Computed values

In experiments on unstrained AlNi (Pm-3m), the volume is 11.96 Å³/atom (diffraction). EAM (force field) gives rhombohedral AlNi (R-3m) (+1.5% biaxial strain parallel to (0001)) a V/N of 12.5 Å3/atom.
DFT (PBE) predicts that Fe6GeSi (P4/mmm) (+1% biaxial strain in the (001) plane) has a lattice strain perpendicular to the (001) planes of -1.547 %.
SevenNet-0 (machine-learned potential) predicts that tetragonal MnNiAl4 (I4/mmm) has a B0 of 126 GPa.
PET-MAD-S 1.6 (machine-learned potential) predicts that tetragonal B2S2Te (I41md) has a V/N of 17.0 Å3/atom.
SCAN gives cubic MgCNi3 (Pm-3m) a density of states N(E) averaged over approximately EF ± 0.2 eV of 0.844 states/eV per atom.
DFT (r2SCAN) gives monoclinic Pt2PdNiSi4 (Pm) (+1.5% biaxial strain parallel to (001)) a density of states N(E) averaged over approximately EF ± 0.2 eV of 0.231 states/eV per atom.
PET-MAD-S 1.6+D3(BJ) (machine-learned potential) gives orthorhombic Ca2SnO4 (Pbam) (uniaxial strain ε = -1.5% along [001]) (remark: without LO-TO splitting) a maximum zone-center phonon frequency (no LO-TO splitting) of 613 cm⁻¹.
PET-MAD-S 1.6 (machine-learned potential) gives tetragonal Sc2Ru3Cu3C2 (P4mm) a lowest zone-centre optic mode frequency (negative when imaginary) of -40.44 cm⁻¹.
HSE06@PBE predicts that a two-dimensional (2D) nanosheet of SnSO4 (biaxial in-plane strain ε = +0.5%) has an electron affinity of 3.18 eV.
DFT (PBEsol) gives Cd2Be2ZnTe5 (R3m) a me* of 0.12 m_e.
MACE-MPA-0 (machine-learned potential) gives tetragonal PbSi2 (I-4m2) (remark: without LO-TO splitting) a maximum zone-center phonon frequency (no LO-TO splitting) of 373 cm⁻¹.
DFT (PBEsol) predicts that orthorhombic Au4CoIn2Sn (Pmm2) has a density ρ of 13.06 g/cc, an average nearest-neighbor distance of 2.735 Å, a unit-cell parameter a of 3.297 Å, a b of 4.374 Å, a c-axis length of 10.54 Å and a Co-site bond length averaged over the 7 nearest neighbours of 2.770 Å.